DFT results

We ran r²SCANh on TiZrSr2O6 (space group Pm, monoclinic) and found that its computed E_gap is 5.13 eV.
When RbN3 (space group R-3m) is calculated with WC, the softest optical mode frequency at q = 0 (negative if unstable) is 118.5 cm⁻¹.
We ran DFT (PBEsol) on RbBaSb (space group P4/nmm) and found that its E_f is -0.75 eV/atom.
We ran AM05 on Cr2Ni (space group Fd-3m) and found that its mean atomic volume is 11.2 Å³ per atom.
When Al4PAs2Sb (space group I-42m) is calculated with rMGGAC, the effective mass of electrons is 0.31 m₀.
When SnCu2SSe2 (space group Cmc21, orthorhombic) is calculated with r2SCAN meta-GGA, the mean atomic volume is 22.2 Å³ per atom.
When Sr2CrSbO6 (space group C2/m) is calculated with LDA+U, the largest atomic spin magnetic moment is 2.779 μB. When Sr2CrSbO6 (P-1) is measured, the ordered moment is 2.368 μB (for Cr, 2 K, neutron powder diffraction).
When Mg2Cd5Te7 (space group R3m) is calculated with DFT (PBEsol), the softest optical mode frequency at q = 0 (negative if unstable) is 15.68 cm⁻¹.